First-principles data

LDA run on TaMoS2Se2 in P-6m2, No. 187, P incorporated on the S sublattice (P_{S}), 1 in every 8 substituted (remark: doubtful: it includes the strain energy of another functional's geometry) finished: substitution energy = 1.79 eV
PET-OMAD-S (machine-learned potential) run on Au3CuSn4 in C2/m (remark: without LO-TO splitting) finished: highest zone-center phonon frequency = 204 cm⁻¹
mBJ run on Al3NPAs in Imm2, No. 44, neutral As interstitial (As_{i}), periodic cell with 30 atoms finished: calculated widest gap near the Fermi level = 0.524 eV, calculated gap between filled and empty levels = 0.510 eV
PBEsol run on Ge5Si3 in P3m1, Ga substituting for Si (site 1 of 3), 16.7% Ga finished: lattice constant a = 3.938 Å, lattice constant c = 13.11 Å, mean distance from the doped site to its 4 nearest neighbours = 2.469 Å, change in volume per atom = 1.039 %
PBEsol run on CsRbHfF6 in P3m1 (remark: doubtful: it includes the strain energy of another functional's geometry) finished: energy of mixing from Cs2HfF6 and Rb2HfF6 in the P-3m1 structure = 3.963 meV/atom
PBEsol run on hcp Cd, Mg on a lattice site (Mg_{Cd}), (0001)-oriented, in-plane biaxial strain of +2%, 1 of 36 sites doped (remark: doubtful: it includes the strain energy of another functional's geometry) finished: substitution energy = -0.22 eV
PBE+D3(BJ) run on CdZnS2 in R3m, No. 160, (11-20) surface plane, 3.9 Å thick film (remark: doubtful: it includes the strain energy of another functional's geometry) finished: surface energy = 0.49 J/m²
PET-OMAD-S (machine-learned potential) run on AlIn2N3 in Cmc2_1, No. 36 finished: energy of mixing from InN and AlN in the P63mc structure = 6.813 meV/atom
PBEsol run on Pb2TiNbO6 in P4/mmm, No. 123 finished: density of states within about 0.4 eV of the Fermi level = 0.248 states/eV per atom
PBEsol run on Zn2SSe in R3m, No. 160, neutral Se-on-S antisite defect (Se_{S}) (site 2 of 2), 32-atom cell, chemical potentials of the pure elements finished: formation energy = 0.29 eV
HSE06@PBE run on Sn3SiS8 in C2 finished: calculated band gap = 2.61 eV
PBEsol run on Sb4Se3Te3 in C2/m, (010) surface, 6.2 Å film finished: work function = 4.80 eV
MACE-MPA-0 (machine-learned potential) run on Ga4Al2P3As3 in Cm, No. 8 finished: volume = 22.3 Å³ per atom
PBEsol run on Sn2SiGe in P-4m2 finished: calculated band gap = 0.00 eV
optB88-vdW run on ZrTiSi2 in Pmn2_1, No. 31 (remark: doubtful: it includes the strain energy of another functional's geometry) finished: formation energy = -0.77 eV per atom
PBE run on SnS2 in Fd-3m, No. 227, (001) surface plane, 5.2 Å thick film finished: electron affinity = 4.35 eV [measured: SnS2 (2H polytype, hexagonal layered, P-3m1): electron affinity 4.16 eV (single crystal, (001) face, 300 K, IPES and XPS secondary electron cut-off)]
vdW-DF-cx run on TiSiO4 in Cmmm, (010) surface, 12.6 Å film finished: electron affinity = 6.60 eV
PBEsol run on Pb3Si2GeC6 in P31m, No. 157 finished: formation energy = 0.90 eV per atom
PBE run on GaB2N2As in Cm, No. 8, (010) surface plane, 9.1 Å thick film (remark: doubtful: the cells may differ in a second way, such as a distortion that only some of them made, so their differences needn't come from the stated change) finished: ionization potential = 5.05 eV
SevenNet-l3i5 (machine-learned potential) run on zinc blende BP in F-43m, No. 216 finished: bulk modulus = 138 GPa [measured: bulk modulus 173 GPa (zinc blende, elastic measurements)]
r²SCAN run on TiSn3S7Se, 2D sheet finished: ionization potential = 6.81 eV
r²SCAN run on TaNb2N3 in Amm2 finished: volume = 10.8 Å³ per atom
PBEsol run on CoNi3Al4 in Im-3m, No. 229 finished: bulk modulus = 175 GPa
SevenNet-0 (machine-learned potential) run on HfZrTaNb2N5 in Imm2, No. 44 finished: formation energy = -1.28 eV per atom
RPBE run on CdAl2 in Immm, (100) surface, 4.3 Å film finished: surface energy = 0.83 J/m²
PBE run on Rb2SnF6 in P-3m1, No. 164, (10-10) surface plane, 10.7 Å thick film finished: electron affinity = 2.04 eV
PW91 run on diopside (CaMgSi2O6) in C2/c finished: mean electron effective mass = 0.45 electron masses
RPBE run on SiSn in P-6m2, No. 187, (0001) surface plane, 7.0 Å slab, dangling bonds saturated with H finished: electron affinity = 3.86 eV
PBE+D3 run on Te3Se5 in Pm-3m (remark: doubtful: the cell and its end members may not have kept one structure) finished: energy of mixing from Te and Se in the Pm-3m structure = 8.878 meV/atom
MACE-MPA-0 (machine-learned potential) run on AlTaO4 in Pbcn, (010) surface, 16.9 Å film finished: surface energy = 1.06 J/m²
PET-OMat-S (machine-learned potential) run on Nb2MoSi6 in C222, No. 21, (001) surface plane, 6.5 Å thick film finished: surface energy = 1.88 J/m²
PET-OMAD-S (machine-learned potential) run on InGa2AlSb2As2 in Cm, No. 8 finished: formation energy = -0.18 eV per atom